Computed values

- CoTa3S6 (P6322), (0001) surface: DFT (r2SCAN) surface energy σ 0.6 J/m²
- Cu2O5Y2 (Pnma, No. 62): r²SCAN+U G-modulus 53 GPa, E-modulus 137 GPa
- ordered Mg0.5Zn0.5S (P-4m2, No. 115): AFQMC on cohesion (with the RPA's size correction) AFQMC cohesive energy 3.56 eV atom⁻¹, fraction of the cohesive energy due to electron correlation 31 %
- fluorite-type F2Ra: DFT (r2SCAN) bulk modulus B 55 GPa
- KBPO4F (Cc): hybrid DFT (HSE06) theoretical smallest direct gap 8.24 eV
- Ni3Sc4Si (Pmm2, No. 25): DFT (r2SCAN) volume per atom 17 A^3/atom
- Fe5Sb4 (Imm2): PBEsol+DMFT at 600 K with a fixed double counting magnetic-ion share of the DMFT DOS at the gap edge where that share is smaller (0 if gapless or if a wide band sets the gap) 0.00 %
- Bi12O20Sn (I23, No. 197): derived from G0W0 from HSE06 band gap increase from HSE06 to G0W0 0.53 eV
- ThSi (Pnma): derived from the RPA on the volume (on r²SCAN's orbitals) ρ_RPA 8.93 g cm⁻³ [experiment: density 9.03 g/cm³ (B27, calculated from lattice constants, X-ray)]
- Ag2O7P2Pb (P-1, No. 2): hybrid DFT (HSE06) theoretical E_gap 4.0 eV
- Ni2PPd (100) surface (I-4, No. 82), treated as non-magnetic: DFT (r2SCAN) vacuum work function 4.8 eV
- beta-H3KSi (210) surface: DFT (r2SCAN) surface energy σ 0.1 J/m²
- chondrodite (F2Mg5O8Si2): hybrid DFT (HSE06) theoretical E_gap 7.1 eV
- Co2TaAl (Fm-3m): DFT (r2SCAN) net spin moment 0.5 Bohr magnetons per atom [experiment: saturation moment per atom 0.375 μB]
- beta-Mo2N (001) surface: DFT (r2SCAN) vacuum work function 3.7 eV [experiment: Mo2N (phase not stated): work function 5.33 eV]
- Gd3O7Ru (Cmc21, No. 36): hybrid DFT (HSE06) theoretical smallest direct gap 2.40 eV
- CuBeGaSe3 (Cm): DFT (r2SCAN) formation energy per atom -0.7 eV atom⁻¹
- BCo3FeY (P6/mmm, No. 191): DFT (r2SCAN) volume per atom 13 A^3/atom
- CoNiTb3 (C2/m, No. 12): DFT (r2SCAN) density 8.80 g cm⁻³, energy relative to competing phases 31 meV atom⁻¹, DOS at the Fermi level 0.64 per eV per atom
- Bi2S5Sr2 (013) surface (Pnma, No. 62): r²SCAN+rVV10 surface energy σ 0.5 J/m²
- CoFe3Ga (R-3m, No. 166), double counting: fixed, bands: r2scan, kelvin: 600: r²SCAN+DMFT at 600 K with a fixed double counting, paramagnetic DMFT-calculated electronic gap of the paramagnet 0.0 eV, largest persistent on-site moment along one axis in the paramagnetic DMFT solution 2.55 μ_B, max. local √⟨m_z²⟩ (DMFT) 2.76 μ_B
- Ca3Ni2 (C2/m, No. 12): DFT (r2SCAN) volume per atom 25 A^3/atom
- BTa4Zn (P4/mcc, No. 124): DFT (r2SCAN) formation energy per atom -0.4 eV atom⁻¹
- Co3Ni (Pm-3m, No. 221): r²SCAN+rVV10 volume per atom 11 A^3/atom